| Compound | Space group | System | Method | Remark | Result | experiment |
|---|---|---|---|---|---|---|
| ordered BaGaAlSe1.5S2.5 | #1 | - | DD-r2SCANH | - | calculated VBM–CBM gap 4.2 eV | - |
| FeNbO6PbSr | #216 | - | PBEsol+DMFT | not the ground state | largest long-lived d-shell local moment in the paramagnetic state 4.669 μ_B; largest instantaneous d-electron local moment 4.700 μ_B | - |
| InSb3Se2Te4 | #160 | in the BiSb3Se2Te4 lattice | HSE06+D3(BJ) | - | calculated VBM–CBM gap 0.5 eV | - |
| AsBa4BrClRh | #10 | - | HSE06 hybrid DFT | - | calculated lowest direct bandgap 1.472 eV | - |
| CaTe6Zn5 | #162 | - | TM | - | enthalpy of formation -0.3 eV/atom | - |
| BaO8Sb2Zr | #164 | - | r2SCAN meta-GGA | - | minimum optical phonon frequency ω_min at the Γ point (imaginary modes negative) -64.29 1/cm; one-third of the trace of the high-frequency dielectric tensor 3.347; directionally averaged long-wavelength refractive index 1.829; birefringence (n_e − n_o) -0.024 | - |
| ordered Si2.5Ge1.5C | #8 | - | HSE06 hybrid DFT | - | enthalpy of formation 0.2 eV/atom | - |
| ordered Zr0.75Ti0.25Se0.5Te1.5 | #10 | +2% (001) biaxial strain | rVV10 | - | V/N 30 Å³ per atom | - |
| AgLuSSe | #166 | +3% (11-20) biaxial strain | HSE06 hybrid DFT | - | calculated VBM–CBM gap 2.1 eV | - |
| Au5BiF8 | #12 | - | HSE06 hybrid DFT | - | calculated lowest direct bandgap 1.807 eV | - |
| Mg3S2SeTe3Zn3 | #8 | uniaxially strained by +1% along [010] | DFT (PBEsol) | - | total energy per atom referenced to zero strain 0.447 meV per atom; σ (uniaxial, tension positive) 0.549 GPa | - |
| PPdZr | #189 | - | HSE06 hybrid DFT | - | enthalpy of formation -1.3 eV/atom | - |
| Fe4RuV | #216 | in the TaRuFe4 lattice | TM | doubtful | magnetization M 1.2 μB/atom | - |
| SrMg2InGe | I4mm | - | PET-OMAD-S (machine-learned potential) | - | V/N 25 Å³ per atom | - |
| SeSr | #225 | in the BaSe lattice | GW (G0W0@LDA) | - | calculated VBM–CBM gap 3.3 eV | unstrained SeSr (Fm-3m): band gap = 3.81 eV (single crystal, optical spectra) |
| HfNiAs | P63/mmc | - | r2SCAN meta-GGA | - | minimum optical phonon frequency ω_min at the Γ point (imaginary modes negative) 61.81 1/cm | - |
| BrCsH2Sn | #8 | - | DFT (PBEsol) | - | minimum optical phonon frequency ω_min at the Γ point (imaginary modes negative) 40.80 1/cm; one-third of the trace of the high-frequency dielectric tensor 4.165; directionally averaged long-wavelength refractive index 2.041 | - |
| BiCu2LiS4 | #121 | - | DFT-LDA | - | N(E) within ~0.2 eV of E_F 0.453 states/eV per atom | - |
| ordered Mg0.25Cd0.25Zn0.5S | #121 | - | DFT (PBEsol) | - | bulk modulus B_0 68 GPa | - |
| Co2RuSi2 | #139 | - | PET-OMat-S (machine-learned potential) | - | enthalpy of formation -0.2 eV/atom | - |
| CoGaAl2 | Cmcm | - | SevenNet-l3i5 (machine-learned potential) | - | minimum optical phonon frequency ω_min at the Γ point (imaginary modes negative) 80.80 1/cm | - |
| AlIn2MgSr2 | #8 | - | MACE-MPA-0 (machine-learned potential) | - | aggregate shear-wave velocity V_S 2.148 km s⁻¹; Debye temperature (elastic) 230.8 K | - |
| HfMo2SiC4 | P3m1 | - | HSE06 hybrid DFT | doubtful: it includes the strain energy of another functional's geometry | enthalpy of formation 0.2 eV/atom | - |
| N2V3 | #167 | - | HSE06 hybrid DFT | - | N(E) within ~0.2 eV of E_F 0.453 states/eV per atom | - |